Measurements on RbNbO3 (P-1) find a volume of 17.27 Å³/atom (diffraction). RbNbO3 (R3m) was studied in DFT (PBEsol), where its volume equals 13 Å³/atom. Within r²SCAN+rVV10, La$_{2}$AlNiO$_{6}$ (#12) is found to have a volume of 11 Å³/atom. Within r²SCAN+D3(BJ), Hf2ZrTiS8 (Pm) is found to have a volume of 22 Å³/atom. RuPt2Ag (P4/mmm) was studied in PET-OMAD-S (machine-learned potential), where its volume equals 15 Å³/atom. Hf$_{2}$Zn (#139) was studied in PET-OMAD-S (machine-learned potential), where its volume equals 19 Å³/atom. Within r2SCAN meta-GGA, RhNiCu (P4mm) is found to have a volume of 12 Å³/atom. CdZnGeS$_{4}$ (#82) was studied in r2SCAN meta-GGA, where its volume equals 22 Å³/atom. Sn$_{5}$GeSi$_{3}$C (#8) (-3% biaxial strain in the (001) plane) was studied in r2SCAN meta-GGA, where its volume equals 24 Å³/atom. Ti$_{3}$AlN$_{2}$ MAX phase was studied in DFT (PBEsol), where its volume equals 12 Å³/atom. Within DFT (PBEsol), Cu3ScAl2O6 (C2/m) is found to have a volume of 11 Å³/atom. Within r²SCAN+rVV10+SOC, NbVMo$_{4}$ (#65) is found to have a volume of 15 Å³/atom. Mo$_{2}$WB$_{6}$ (#166) was studied in HSE06 hybrid DFT, where its volume equals 9 Å³/atom.